First-principles data

Within r²SCAN, trigonal BaCuMnF₆ [P3̄1c, #163] is found to have a highest spin moment of any atom of 4.510 Bohr magnetons.
Within r²SCAN, hexagonal BaMn₅O₇ [P6₃mc, #186] is found to have a highest spin moment of any atom of 4.350 Bohr magnetons.
Within r²SCAN, orthorhombic Mg₂FeOF₄ [Cmcm, #63] is found to have a highest spin moment of any atom of 3.660 Bohr magnetons.
Within PBE, rutile FeF2 [P42/mnm] (+1% biaxial strain in the (001) plane) (remark: doubtful: it relaxed to a cell whose proportions differ from the given one's by over 8%) is found to have a highest spin moment of any atom of 3.512 Bohr magnetons, a strain energy per atom of 1.179 meV per atom and a ⟨σ∥⟩ (tension positive) of 1.161 GPa. Measurements on unstrained FeF2 (rutile, P42/mnm) find an ordered moment of 3.93 μB (single crystal, for Fe, high-energy nonresonant magnetic x-ray diffraction).